compound; space group; theory; result; experimental value
triclinic CsSb2S4; P-1; a learned potential, harmonic, on a structure that the potential relaxed and DFT didn't; "frequency of the softest zone-centre optic mode with a machine-learning interatomic potential (negative when imaginary) 45 1/cm; highest Γ-point phonon frequency without LO-TO splitting (machine-learning potential) 482 1/cm; lowest vibrational wavenumber among modes that double the unit cell (machine-learned force field, negative when imaginary) 23 1/cm; imaginary soft-mode frequency from an ML potential (most negative value, 0 if none) 0 1/cm; highest phonon frequency from a machine-learned interatomic potential 483 1/cm; average vibrational frequency calculated with a machine-learned force field 167 1/cm"; -
orthorhombic IrBi2; Pnnm; a learned potential, harmonic, on a structure that the potential relaxed and DFT didn't; "frequency of the softest zone-centre optic mode with a machine-learning interatomic potential (negative when imaginary) 68 1/cm; highest Γ-point phonon frequency without LO-TO splitting (machine-learning potential) 169 1/cm; lowest vibrational wavenumber among modes that double the unit cell (machine-learned force field, negative when imaginary) -55 1/cm; imaginary soft-mode frequency from an ML potential (most negative value, 0 if none) -55 1/cm; highest phonon frequency from a machine-learned interatomic potential 172 1/cm"; -
monoclinic Sc5Se2; C2/c; a learned potential, harmonic, on a structure that the potential relaxed and DFT didn't; "frequency of the softest zone-centre optic mode with a machine-learning interatomic potential (negative when imaginary) 75 1/cm; highest Γ-point phonon frequency without LO-TO splitting (machine-learning potential) 278 1/cm; lowest vibrational wavenumber among modes that double the unit cell (machine-learned force field, negative when imaginary) 39 1/cm; imaginary soft-mode frequency from an ML potential (most negative value, 0 if none) 0 1/cm; highest phonon frequency from a machine-learned interatomic potential 283 1/cm; average vibrational frequency calculated with a machine-learned force field 171 1/cm"; -
monoclinic Lu5SbTe5; C2/m; a learned potential, harmonic, on a structure that the potential relaxed and DFT didn't; "frequency of the softest zone-centre optic mode with a machine-learning interatomic potential (negative when imaginary) 45 1/cm; highest Γ-point phonon frequency without LO-TO splitting (machine-learning potential) 172 1/cm; lowest vibrational wavenumber among modes that double the unit cell (machine-learned force field, negative when imaginary) 28 1/cm; imaginary soft-mode frequency from an ML potential (most negative value, 0 if none) 0 1/cm; highest phonon frequency from a machine-learned interatomic potential 172 1/cm; average vibrational frequency calculated with a machine-learned force field 105 1/cm"; -
orthorhombic Sm3Rh3Al; Cmcm; a learned potential, harmonic, on a structure that the potential relaxed and DFT didn't; "frequency of the softest zone-centre optic mode with a machine-learning interatomic potential (negative when imaginary) 35 1/cm; highest Γ-point phonon frequency without LO-TO splitting (machine-learning potential) 349 1/cm; lowest vibrational wavenumber among modes that double the unit cell (machine-learned force field, negative when imaginary) 20 1/cm; imaginary soft-mode frequency from an ML potential (most negative value, 0 if none) 0 1/cm; highest phonon frequency from a machine-learned interatomic potential 358 1/cm; average vibrational frequency calculated with a machine-learned force field 126 1/cm"; -
Ag2NiMnO4; P2/c; a learned potential, harmonic, on a structure that the potential relaxed and DFT didn't; "frequency of the softest zone-centre optic mode with a machine-learning interatomic potential (negative when imaginary) 81 1/cm; highest Γ-point phonon frequency without LO-TO splitting (machine-learning potential) 668 1/cm; lowest vibrational wavenumber among modes that double the unit cell (machine-learned force field, negative when imaginary) 27 1/cm; imaginary soft-mode frequency from an ML potential (most negative value, 0 if none) 0 1/cm; highest phonon frequency from a machine-learned interatomic potential 691 1/cm; average vibrational frequency calculated with a machine-learned force field 339 1/cm"; -
La3Ni2In7; Cmmm; a learned potential, harmonic, on a structure that the potential relaxed and DFT didn't; "frequency of the softest zone-centre optic mode with a machine-learning interatomic potential (negative when imaginary) 33 1/cm; highest Γ-point phonon frequency without LO-TO splitting (machine-learning potential) 222 1/cm; lowest vibrational wavenumber among modes that double the unit cell (machine-learned force field, negative when imaginary) 20 1/cm; imaginary soft-mode frequency from an ML potential (most negative value, 0 if none) 0 1/cm; highest phonon frequency from a machine-learned interatomic potential 233 1/cm; average vibrational frequency calculated with a machine-learned force field 113 1/cm"; -
calcium ferrite-type MgAl2O4; Pnma; a learned potential, harmonic, on a structure that the potential relaxed and DFT didn't; "frequency of the softest zone-centre optic mode with a machine-learning interatomic potential (negative when imaginary) 121 1/cm; highest Γ-point phonon frequency without LO-TO splitting (machine-learning potential) 877 1/cm; lowest vibrational wavenumber among modes that double the unit cell (machine-learned force field, negative when imaginary) 93 1/cm; imaginary soft-mode frequency from an ML potential (most negative value, 0 if none) 0 1/cm; highest phonon frequency from a machine-learned interatomic potential 958 1/cm; average vibrational frequency calculated with a machine-learned force field 469 1/cm"; MgAl2O4 (cubic spinel, Fd-3m): highest zone-centre phonon = 768 cm⁻¹ (single crystal, confocal Raman)